DFT results

At the r2SCAN meta-GGA level, nickel monosilicide(110) surface (Pmmn) (film 4.4 angstroms in thickness) (remark: doubtful: it includes the strain energy of another functional's geometry) shows a surface formation energy of 1.07 J/m2.
According to PBE0, ilmenite-type cadmium metastannate has a theoretical minimum vertical band gap of 3.580 eV. Measurements on it find a band gap of 3.07 eV (ilmenite).
According to DFT-LDA, sulfur at the iodine position in a sheet of zinc iodide (sublattice concentration 1/24) has an electron affinity χ of 5.78 eV.
At the PET-OMAD-S (machine-learned potential) level, WIrO4 (Cmmm) shows a volume of 11.0 Å^3/atom.
According to r2SCAN meta-GGA, Zr₃MoC₄ (R-3m) has an average DOS within approximately ±0.4 eV of the Fermi level of 0.238 states/eV per atom.
At the DFT (PBEsol) level, gold at the osmium position in ThOs₂Si₂ (I4/mmm) (sublattice concentration 1/10) shows an average DOS within approximately ±0.4 eV of the Fermi level of 0.449 states/eV per atom.
According to DFT (PBEsol), a neutral Al-on-Ga antisite in GaAlP2 (R3m) (28-atom cell, from the pure elements) (remark: doubtful: it includes the strain energy of another functional's geometry) has a ΔEf of -0.35 eV.
According to PBE+D3(BJ), a sheet of γ-GaSe (R3m) (4 layers) (remark: doubtful) has an E_vac − E_VBM of 5.24 eV. In experiments on GaSe (P-6m2), the ionisation energy is 5.4 eV (ultraviolet photoemission in ultrahigh vacuum).
At the AM05 level, the (11-20) surface of Ti2Pt2GeSi (R3m) (10.4 Å film) (remark: doubtful: it includes the strain energy of another functional's geometry) shows a surface formation energy of 2.26 J/m2.
According to optB88-vdW, vanadium at the titanium position in TiWGe₂Si₂ (F222) (16.7% V doping) has an average DOS within approximately ±0.4 eV of the Fermi level of 0.408 states/eV per atom.
At the PBE+D3(BJ) level, Hf₄Zr₃TiS₁₆ (P-3m1) shows a bulk modulus B of 40 GPa.
According to r2SCAN meta-GGA, barium tungstate(110) surface (I4₁/amd) (film 5.7 angstroms in thickness) has an E_vac − E_VBM of 7.33 eV.